DFT results

crystal & symmetry & system & experimental value & functional & remark & result \\
\hline
NaO₃Br & P2₁3, no. 198 & - & volume 15.09 Å³/atom (diffraction) & MACE-MPA-0 (machine-learned potential) & - & mean atomic volume 16.0 Å³ per atom \\
AlAgSSe & Cc, no. 9 & (010) slab, film thickness 4.1 Å & - & LDA & - & theoretical direct gap E_g,dir 2.721 eV \\
tetragonal WSi₂ & - & (001) slab, film thickness 3.9 Å & - & PBE & - & density of electronic states g(E) within roughly 0.2 eV on either side of the Fermi level 1.116 states/eV per atom \\
MoW₃S₈ & Cm, no. 8 & nanosheet, 2L & - & PBE+D3(BJ) & doubtful & electron affinity χ 3.93 eV \\
RbCl & Pm-3m, no. 221 & (110) slab, film thickness 8.2 Å & RbCl (Fm-3m): electron affinity 0.5 eV (film, photoelectric yield with synchrotron radiation) & LAK & - & electron affinity χ 0.80 eV \\
CrTi₂Zr₂N₅ & Immm, no. 71 & - & - & PBEsol & - & net spin moment 0.27 μ_B/atom \\
PtNiSi2 & Pmn21 & (010) surface, 5.4 Å film & - & r2SCAN & - & DOS at E_F 0.699 states/eV per atom \\
WO₃ & P-42₁m, no. 113 & N_O defect (next to 1 W), 8.33% N doping & - & PBEsol & - & net spin magnetic moment per cell 1 μ_B; largest on-site spin moment 0.507 μ_B \\
ZrSiC₂ & R3m, no. 160 & Sb_Zr defect (site 1 of 4), 25% Sb doping & - & r2SCAN & doubtful & net spin magnetic moment per cell 0.156 μ_B; largest on-site spin moment 0.072 μ_B \\
Al₂Cu₂Pt & - & slab model of the (001) surface, t_film ≈ 13 Å, surface ∥ parent {110}_tet, Ni replacing the outermost Cu & - & AM05 & - & WF 3.91 eV \\
Cu₂NiCo & I-4m2, no. 119 & (100) slab, film thickness 3.5 Å & - & SevenNet-0 (machine-learned potential) & - & γ_surf 1.78 J m⁻² \\
Al2PAs & R3m & (11-20) surface, 9.9 Å film & - & HSE06 & - & theoretical energy gap 1.49 eV \\